Calculated properties

At the r²SCAN0 level, barium strontium yttrium oxide (Ba11Sr4YO16) (space group I4/mmm, No. 139) shows a computed band gap Eg of 0.00 eV.

According to HSE06, CaGa2S4 (space group Cccm) has a computed band gap Eg of 3.74 eV. When CaGa2S4 (orthorhombic, Fddd) is measured, the band gap is 4.2 eV.

According to r²SCAN, half-Heusler NbRuSb (space group F-43m, No. 216) has a computed band gap Eg of 0.57 eV.

At the r²SCAN+rVV10 level, copper cadmium aluminum telluride (CuCdAlTe3) (space group C2221, No. 20) shows a computed band gap Eg of 1.38 eV.

At the r²SCAN+rVV10 level, K2NiF4-type barium orthoplumbate shows a computed band gap Eg of 1.78 eV. As measured, it has a band gap of 1.7 eV (tetragonal, powder).

According to r²SCAN0, cerium hafnium oxide (CeHf7O16) (space group Fm-3m, No. 225) has a computed band gap Eg of 4.77 eV.

At the HSE06 level, wollastonite-type calcium metagermanate shows a computed band gap Eg of 5.43 eV.

At the HSE06+D3 level, magnesium zinc oxide (MgZn4O5) (space group P3m1, No. 156) shows a computed band gap Eg of 2.76 eV. As measured, Zn0.8Mg0.2O (alloy, wurtzite, P63mc) has an optical gap of 3.75 eV (film, 300 K, nominal composition, Mg fraction 0.1725 by EDX, Tauc plot of absorption).

According to r²SCAN, alpha-MoSi2 (space group I4/mmm) has a computed band gap Eg of 0.00 eV.

According to HSEsol, copper tantalum oxide (CuTaO3) (space group C2/m, No. 12) has a computed band gap Eg of 2.94 eV. Measurements on CuTaO3 (R-3c) find a band gap of 2.23 eV (powder, diffuse reflectance).

According to an optimally tuned hybrid with spin-orbit coupling, magnesium mercury cadmium telluride (Mg2HgCdTe4) (space group I-42m, No. 121) has a computed band gap Eg of 2.09 eV.

According to DD-r²SCANH with spin-orbit coupling, zinc-blende CdS (space group F-43m) has a computed band gap Eg of 2.59 eV. In experiments on CdS (F-43m), the band gap is 2.4 eV (zincblende, 300 K, direct).

At the PBEsol level, gallium monotelluride (GaTe) (space group I4/mmm, No. 139) shows a computed band gap Eg of 0.00 eV. Measurements on GaTe (C2/m) find a band gap of 1.66 eV (298 K).

According to HSE06, magnesium hafnium niobium oxide (Mg16Hf7NbO32) (space group C2/m, No. 12) has a computed band gap Eg of 2.62 eV.

According to TASK, Na2CdTe2 (space group Ibam) has a computed band gap Eg of 2.75 eV.

According to HSE06, gadolinium bismuth aluminum oxide (Gd8BiAl7O24) (space group P-1, No. 2) has a computed band gap Eg of 4.61 eV.

According to r²SCAN, TbNiZn (space group P-62m) (remark: 4f levels left out) has a computed band gap Eg of 0.00 eV.

At the an optimally tuned hybrid with spin-orbit coupling level, zincblende magnesium selenide shows a computed band gap Eg of 4.65 eV. Measurements on MgSe (F-43m) find a band gap of 4.05 eV (zinc blende, 300 K).

At the r²SCAN+rVV10 level, SrLaTa2O3N3 (space group P1) shows a computed band gap Eg of 1.35 eV.

At the r²SCAN+rVV10 level, Sb(TeO3)Cl (space group Pnma, No. 62) shows a computed band gap Eg of 3.74 eV.

According to HSE06, Hf8TaTe7Se32 (space group C2/m, No. 12) has a computed band gap Eg of 0.43 eV.

At the evGW0 level, Ge2Se3 (space group P21/c, No. 14) shows a computed band gap Eg of 2.09 eV. When Ge2Se3 (amorphous) is measured, the optical gap is 1.8 eV.

According to GW (G0W0@r²SCAN), Sr8Al12O24TeSe (space group P-43m, No. 215) (start: r²SCAN) has a computed band gap Eg of 5.18 eV.

According to G0W0 with spin-orbit coupling, Na2SnTeO6 (space group P21/c) has a computed band gap Eg of 3.73 eV.

At the r²SCAN level, barium manganese oxide (Ba2MnO4) (space group Pnma, No. 62) shows a computed band gap Eg of 0.81 eV.

According to r²SCAN+rVV10, Cu8Cd3RhSn4Te8Se8 (space group Imm2, No. 44) has a computed band gap Eg of 0.00 eV.

According to HSE06, SrGe2P2 (space group P42mc, No. 105) has a computed band gap Eg of 1.08 eV.

According to HSE06, Sr4GeN4 (space group C2/c) has a computed band gap Eg of 1.99 eV.

According to HSE06, Tb3WO6(BO3) (space group P63) (remark: 4f levels left out) has a computed band gap Eg of 4.88 eV.

At the HSE06 level, bismuth scandium sulfide (BiScS2) (space group C2/c, No. 15) shows a computed band gap Eg of 0.00 eV.

At the HSE06 level, Ba2CdB6O12 (space group R-3, No. 148) shows a computed band gap Eg of 6.26 eV. In experiments on it, the band gap is 4.59 eV (powder, UV-vis-NIR diffuse reflectance).

According to DD-r²SCANH with spin-orbit coupling, Cu2MgSiSeS3 (space group Cm, No. 8) has a computed band gap Eg of 3.00 eV.